* CuZn2AlTe4 (Aem2): r2SCAN (remark: doubtful) effective mass of electrons 0.14 mₑ
* MgS (R3m): r2SCAN calculated smallest direct gap 4.145 eV
* La3Cu2Sn4 (C2/m), -2% biaxial strain in the (100) plane: HISS average volume per atom 26 Å³ per atom
* Sc3Pt2Ag (P4/mmm): MACE-MPA-0 (machine-learned potential) (remark: without LO-TO splitting) top zone-centre optical mode 228 1/cm
* Sr2PtGe (R3m): HSE06 (remark: without LO-TO splitting) top zone-centre optical mode 190 1/cm
* PbMnZnF6 (P312): PBEsol average volume per atom 15 Å³ per atom
* infinite-layer SrCuO2 (P4/mmm): PBEsol DOS near EF (about ±0.2 eV) 0.180 states/eV per atom, ⟨vF⟩ 6.697 10⁵ m/s, polycrystalline shear modulus in the Voigt-Reuss-Hill approximation 69.97 GPa, Hill-averaged Young's modulus 176.4 GPa, elastic modulus C11 270.1 GPa, elastic modulus C12 131.3 GPa
* CrBrI2 (Cmcm): rVV10 (remark: not the ground state) calculated band gap 0.8 eV
* VCrIr10 (Imm2): PET-OMat-S (machine-learned potential) compression modulus 328 GPa
* PbO (Fm-3m): vdW-DF2 longitudinal acoustic velocity (polycrystalline average) 3.806 km/s, aggregate shear-wave velocity VS 2.075 km/s, Debye temperature from elastic constants 254.3 K
* C4Cl4S3 (P-1), +1.5% biaxial strain in the (001) plane, other dimensions held: HSE06+D3 mean NN distance 1.645 angstrom, shortest Cl–neighbor distance in the first coordination shell 1.682 angstrom, distance from chlorine to the furthest atom in its first coordination sphere 2.035 angstrom
* As3SeS2Cl3 (P1), P1 order with 53% unlike pairs: rVV10 formation enthalpy -0.5 eV per atom
* TaCoRu (P63/mmc): PBEsol Debye temperature from elastic constants 398.2 K
* Ti6W5Al (Immm), -1.5% uniaxial strain along [100]: PET-OMat-S (machine-learned potential) ΔE vs. the undeformed cell 1.012 meV atom⁻¹, uniaxial stress (+ tensile, − compressive) -1.298 GPa
* MgMnRh2 (Fm-3m): LAK (remark: not the ground state) average volume per atom 15 Å³ per atom
* Pb4GeS2Se3 (R-3m), -0.5% biaxial strain in the (11-20) plane: r2SCAN+rVV10 calculated band gap 0.4 eV
* NbBSe (R-3m): HSE06 (remark: doubtful: it includes the strain energy of another functional's geometry) formation enthalpy -1.0 eV per atom
* Cu2AlGaO4 (R-3m): r2SCAN+D3(BJ)-ATM average volume per atom 10 Å³ per atom
* Sr2Cd3ZnGa4 (P-4m2): HSE06 (remark: doubtful) DOS near EF (about ±0.2 eV) 0.305 states/eV per atom
* AlIn3N3As (Pm): LAK DOS near EF (about ±0.2 eV) 0.085 states/eV per atom
* Sr2AuAsO6 (C2/m), -1.5% biaxial strain in the (010) plane: LMBJ (remark: doubtful) mh* (harmonic average over directions) 2.985 mₑ
* HfSn2SSe5 (P3m1), +0.75% uniaxial strain along [1-100]: HSE06+D3 a-axis length 3.785 angstrom, cell parameter along the c axis 18.91 angstrom, density ρ 5.992 g/cm3, mean NN distance 2.656 angstrom, shortest Se–neighbor distance in the first coordination shell 2.679 angstrom, distance from selenium to the furthest atom in its first coordination sphere 2.696 angstrom
* CrPt3 (I4/mmm), spins alternating (110) planes: PBEsol average volume per atom 14 Å³ per atom; vs lab value: CrPt3 (Pm-3m): volume = 14.52 Å³/atom (diffraction)
* Ag5SbS4 (C2/m): PBEsol (remark: doubtful: it includes the strain energy of another functional's geometry) formation enthalpy -0.1 eV per atom